First-principles data

According to r²SCAN+D3(BJ), BiS2 (C2/m) has a calculated band gap Eg of 1.30 eV. Experimentally, BiS2 (monoclinic high-pressure phase, C2/m) has a band gap of 1.1 eV (powder, UV-Vis-NIR spectroscopy).
According to r²SCAN+rVV10, InSc2Se (P63/mmc) has a calculated band gap Eg of 0.00 eV.
At the r²SCAN+D3(BJ) level, Zr3S2Se2Te2 (P-3m1) (P-3m1 site ordering, fraction of unlike pairs = 17%) shows a calculated band gap Eg of 0.00 eV.
According to LDA, CoSb2-type iridium pernitride (uniaxially strained by +0.5% along [010]) has a calculated band gap Eg of 0.35 eV.
According to HSE, Al5B2P2As5 (R3m) has a calculated band gap Eg of 1.11 eV.
At the GW (G0W0 from r²SCAN) level, ZnHgCd3S5 (R3m) shows a calculated band gap Eg of 1.46 eV.
At the HSE06+D3(BJ) level, VZr2S2Se4 (P3m1) (remark: doubtful) shows a calculated band gap Eg of 0.35 eV.
According to CAM-B3LYP, V2Li2Se3S (P3m1) has a calculated band gap Eg of 2.74 eV.